Calculated properties

According to MACE-MPA-0 (machine-learned potential), B1 InN (fixed ZrN cell) has a shear modulus (Hill average) of 117.8 GPa, a Young's modulus (Hill average) of 303.6 GPa, an elastic constant C11 of 386.0 GPa, an elastic constant C12 of 166.4 GPa, an elastic constant C44 of 123.5 GPa and a Poisson's ratio (Hill average) of 0.289.
At the PET-MAD-S 1.6 (machine-learned potential) level, ordered Cd0.5Zn0.5Cl2 (No. 82) shows a shear modulus (Hill average) of 3.10 GPa, a Young's modulus (Hill average) of 8.13 GPa, an elastic constant C11 of 10.86 GPa, an elastic constant C12 of 3.94 GPa, an elastic constant C13 of 9.86 GPa and an elastic constant C33 of 14.93 GPa.
At the LDA level, half-Heusler BiNiSc shows a shear modulus (Hill average) of 60.75 GPa, a Young's modulus (Hill average) of 154.0 GPa, an elastic constant C11 of 204.6 GPa, an elastic constant C12 of 63.56 GPa and an elastic constant C44 of 54.97 GPa.
At the GGA-PBE level, Al2AsBi (P-4m2) (on the lattice of Al2AsSb) shows a shear modulus (Hill average) of 30.07 GPa, a Young's modulus (Hill average) of 77.73 GPa, an elastic constant C11 of 110.2 GPa, an elastic constant C12 of 28.87 GPa and an elastic constant C13 of 48.55 GPa.
At the GFN1-xTB (tight binding) level, ordered Sn0.125Si0.875 (No. 38) shows a shear modulus (Hill average) of 39.51 GPa, a Young's modulus (Hill average) of 101.8 GPa, a Poisson's ratio (Hill average) of 0.288, a Vickers hardness (empirical estimate) of 5.966 GPa, a longitudinal speed of sound in a polycrystal of 6.825 km/s and a transverse speed of sound in a polycrystal of 3.724 km/s.
According to r²SCAN+rVV10, Cu2InAlO4 (P-3m1) has a shear modulus (Hill average) of 52.21 GPa, a Young's modulus (Hill average) of 141.4 GPa, an elastic constant C11 of 216.1 GPa, an elastic constant C12 of 92.86 GPa and an elastic constant C13 of 113.5 GPa.
At the PET-OMat-S (machine-learned potential) level, hexagonal Na3Bi (P63/mmc) shows a shear modulus (Hill average) of 9.61 GPa, a Young's modulus (Hill average) of 24.15 GPa, an elastic constant C11 of 34.03 GPa, an elastic constant C12 of 12.35 GPa, an elastic constant C13 of 4.68 GPa and an elastic constant C33 of 37.80 GPa.
According to SevenNet-l3i5 (machine-learned potential), BaCaZr2O6 (Pm) has a shear modulus (Hill average) of 42.36 GPa, a Young's modulus (Hill average) of 114.1 GPa, a Poisson's ratio (Hill average) of 0.347, a longitudinal speed of sound in a polycrystal of 6.011 km/s, a transverse speed of sound in a polycrystal of 2.911 km/s and an elastic Debye temperature of 393.7 K.
According to MACE-MPA-0 (machine-learned potential), CdIn4As4Te (R3m) has a shear modulus (Hill average) of 17.88 GPa, a Young's modulus (Hill average) of 47.74 GPa, an elastic constant C11 of 77.45 GPa, an elastic constant C12 of 34.66 GPa, an elastic constant C13 of 30.50 GPa and an elastic constant C33 of 88.86 GPa.
According to SevenNet-l3i5 (machine-learned potential), Ge2NiRu (No. 123) has a shear modulus (Hill average) of 21.47 GPa, a Young's modulus (Hill average) of 61.74 GPa, an elastic constant C11 of 209.5 GPa, an elastic constant C12 of 186.5 GPa, an elastic constant C13 of 143.8 GPa and an elastic constant C33 of 168.9 GPa.
At the PET-OMAD-S (machine-learned potential) level, CHfNZr (No. 156) shows a shear modulus (Hill average) of 73.76 GPa, a Young's modulus (Hill average) of 198.3 GPa, an elastic constant C11 of 382.6 GPa, an elastic constant C12 of 129.2 GPa, an elastic constant C13 of 75.41 GPa and an elastic constant C33 of 604.2 GPa.
According to CHGNet 0.3.0 (machine-learned potential), ω-Zr (P6/mmm) has a shear modulus (Hill average) of 9.98 GPa, a Young's modulus (Hill average) of 28.93 GPa, an elastic constant C11 of 123.3 GPa, an elastic constant C12 of 88.90 GPa, an elastic constant C13 of 80.25 GPa and an elastic constant C33 of 121.5 GPa. When it is measured, the shear modulus is 45.1 GPa (ultrasonic interferometry at 6.9-10.9 GPa) and the Young's modulus is 118.3 GPa (ultrasonic velocities).
At the GGA-PBEsol level, AlGaInSb3 (No. 156) (remark: doubtful) shows a shear modulus (Hill average) of 23.89 GPa, a Young's modulus (Hill average) of 61.58 GPa, an elastic constant C11 of 82.08 GPa, an elastic constant C12 of 36.27 GPa, an elastic constant C13 of 26.40 GPa and an elastic constant C33 of 95.42 GPa.
According to GGA-PBEsol, Cs2SnI6 (Fm-3m) (remark: doubtful) has a shear modulus (Hill average) of 3.51 GPa, a Young's modulus (Hill average) of 9.55 GPa, an elastic constant C11 of 12.71 GPa, an elastic constant C12 of 10.84 GPa, an elastic constant C44 of 7.77 GPa and a Poisson's ratio (Hill average) of 0.361.
According to PET-OMAD-S (machine-learned potential), ordered Ge2.5Si0.5N4 (No. 82) has a shear modulus (Hill average) of 102.1 GPa, a Young's modulus (Hill average) of 261.6 GPa, an elastic constant C11 of 275.1 GPa, an elastic constant C12 of 159.3 GPa, an elastic constant C13 of 161.9 GPa and an elastic constant C33 of 276.8 GPa.
According to MACE-MPA-0 (machine-learned potential), MgS6Zn5 (No. 146) has a shear modulus (Hill average) of 28.42 GPa, a Young's modulus (Hill average) of 74.58 GPa, an elastic constant C11 of 107.0 GPa, an elastic constant C12 of 52.88 GPa, an elastic constant C13 of 39.55 GPa and an elastic constant C33 of 118.0 GPa.
At the Stillinger-Weber (force field) level, S2TeZn3 (No. 156) shows a shear modulus (Hill average) of 36.87 GPa, a Young's modulus (Hill average) of 99.07 GPa, an elastic constant C11 of 190.1 GPa, an elastic constant C12 of 94.74 GPa, an elastic constant C13 of 68.87 GPa and an elastic constant C33 of 131.0 GPa.
According to MACE-MPA-0 (machine-learned potential), CoFeNiPd (No. 47) has a shear modulus (Hill average) of 90.75 GPa and a Young's modulus (Hill average) of 233.3 GPa.
According to WC, OZn (No. 136) has a shear modulus (Hill average) of 35.57 GPa, a Young's modulus (Hill average) of 98.07 GPa, an elastic constant C11 of 151.8 GPa, an elastic constant C12 of 109.5 GPa and an elastic constant C13 of 123.7 GPa. Experimentally, OZn (P63mc) has a Young's modulus of 122 GPa (single crystal). Experimentally, OZn (zincite, P63mc) has a shear modulus of 46.8 GPa (single crystal, 298 K).
According to r²SCAN+rVV10, Cl2Pb (No. 156) has a shear modulus (Hill average) of 7.47 GPa, a Young's modulus (Hill average) of 19.79 GPa, an elastic constant C11 of 39.60 GPa, an elastic constant C12 of 20.35 GPa and an elastic constant C13 of 16.23 GPa. Experimentally, Cl2Pb (orthorhombic, Pnma) has a shear modulus of 10.24 GPa (single crystal, 298 K, isotropic Hill average from single-crystal elastic constants, Brillouin scattering).
At the PET-OMat-S (machine-learned potential) level, CN2Ti2V (No. 164) shows a shear modulus (Hill average) of 178.9 GPa, a Young's modulus (Hill average) of 439.9 GPa, an elastic constant C11 of 504.3 GPa, an elastic constant C12 of 149.3 GPa, an elastic constant C13 of 162.6 GPa and an elastic constant C33 of 483.9 GPa.
At the PET-OMat-S (machine-learned potential) level, AlCoCu (No. 74) shows a shear modulus (Hill average) of 54.00 GPa, a Young's modulus (Hill average) of 143.1 GPa, a Poisson's ratio (Hill average) of 0.325, a longitudinal speed of sound in a polycrystal of 5.646 km/s, a transverse speed of sound in a polycrystal of 2.873 km/s and an elastic Debye temperature of 411.5 K.
At the PET-OMat-S (machine-learned potential) level, ordered Si0.5Ge0.5 (No. 51) shows a shear modulus (Hill average) of 52.19 GPa, a Young's modulus (Hill average) of 126.2 GPa, a Poisson's ratio (Hill average) of 0.209, a Vickers hardness (empirical estimate) of 7.881 GPa, a longitudinal speed of sound in a polycrystal of 6.099 km/s and a transverse speed of sound in a polycrystal of 3.701 km/s.
At the PET-OMAD-S (machine-learned potential) level, Lu4IrAuAg2 (R-3m) shows a shear modulus (Hill average) of 35.94 GPa, a Young's modulus (Hill average) of 96.31 GPa, an elastic constant C11 of 152.1 GPa, an elastic constant C12 of 78.05 GPa, an elastic constant C13 of 70.31 GPa and an elastic constant C33 of 161.8 GPa.